First-principles data

triclinic Pd<sub>5</sub>S<sub>2</sub> (P-1, triclinic), Mn substituting for Pd (Mn<sub>Pd</sub>) (10-fold site), on 1 of 20 sublattice sites
functional: r2SCAN+rVV10
spin polarisation near the Fermi level: 1.68 %
net spin moment of the cell: 4.388 μB
largest spin moment on one atom: 4.097 μB

rhombohedral MnFeBr<sub>4</sub> (R-3m, rhombohedral), neutral H in an interstitial position (H<sub>i</sub>), 24 atoms/cell
functional: r2SCAN+rVV10
spin polarisation near the Fermi level: -100 %
net spin moment of the cell: 35 μB
largest spin moment on one atom: 4.593 μB

ErIr₂Si₂ (I4/mmm, No. 139)
functional: HSE06 hybrid DFT
spin polarisation near the Fermi level: 1.17 %
largest spin moment on one atom: 3.005 μB
experiment: ordered moment 8.76 μB (for Er, neutron diffraction and Mössbauer study)

hexagonal CoPt<sub>2</sub> (P-62m, hexagonal), Cu substituting for Pt (Cu<sub>Pt</sub>) (12-fold site), on 1 of 18 sublattice sites
functional: DFT (PBEsol)
remark: doubtful: the average over energy may be far from the value at the Fermi level itself, and can even change the other way
spin polarisation near the Fermi level: -52.22 %

hexagonal AuCu<sub>3</sub> (P6<sub>3</sub>/mmc, hexagonal), Mn substituting for Cu (Mn<sub>Cu</sub>), on 1 of 18 sublattice sites
functional: r2SCAN meta-GGA
spin polarisation near the Fermi level: -4.02 %
net spin moment of the cell: 4.224 μB
largest spin moment on one atom: 4.131 μB

hexagonal EuHg<sub>3</sub> (P6<sub>3</sub>/mmc, hexagonal), (0001) slab, d<sub>slab</sub> = 5.0 Å
functional: r2SCAN meta-GGA
remark: not the ground state; doubtful
spin polarisation near the Fermi level: 25.37 %

orthorhombic FePd<sub>3</sub>Cu (Cmcm, orthorhombic), (110) slab, d<sub>slab</sub> = 7.6 Å
functional: MS-B86bl
remark: doubtful
spin polarisation near the Fermi level: -39.45 %

Co5Pd (P4/mmm), (110) surface, 3.6 Å film
functional: DFT (PBEsol)
remark: doubtful
spin polarisation near the Fermi level: -74.93 %

cubic HoTl<sub>3</sub> (Pm-3m, cubic), (111) slab, d<sub>slab</sub> = 10.8 Å
functional: DFT (PBEsol)
remark: doubtful
spin polarisation near the Fermi level: -72.33 %

tetragonal Fe<sub>6</sub>CoPt<sub>2</sub>Ni (P4mm, tetragonal), (110) slab, d<sub>slab</sub> = 5.8 Å
functional: DFT (PBEsol)
remark: doubtful
spin polarisation near the Fermi level: -57.91 %

CoCu8 (I4/mmm), (001) surface, 3.6 Å film
functional: HSE12s
spin polarisation near the Fermi level: -1.17 %
largest spin moment on one atom: 2.040 μB

tetragonal CoGaGe (P4/nmm, tetragonal), (001) slab, d<sub>slab</sub> = 10.9 Å
functional: DFT-LDA
remark: doubtful
spin polarisation near the Fermi level: 23.00 %

Ta<sub>4</sub>Rh<sub>5</sub>, (100)-oriented film, ≈8-Å-thick layer, film plane {110} in the underlying cubic frame, outermost Rh exchanged for Co
functional: r2SCAN meta-GGA
spin polarisation near the Fermi level: -11.42 %

hexagonal Co<sub>3</sub>Ag (P-6m2, hexagonal), Au substituting for Ag (Au<sub>Ag</sub>), on 1 of 9 sublattice sites
functional: r2SCAN+rVV10
spin polarisation near the Fermi level: -67.47 %

B2 VRu (Pm-3m), Mn substituting for V, 12.5% Mn
functional: TM
spin polarisation near the Fermi level: 31.02 %
net spin moment of the cell: 7.244 μB
largest spin moment on one atom: 3.568 μB

L12 TiPd3 (Pm-3m), V substituting for Ti, 1 in 8
functional: r2SCAN+D3(BJ)
spin polarisation near the Fermi level: 23.16 %
largest spin moment on one atom: 1.998 μB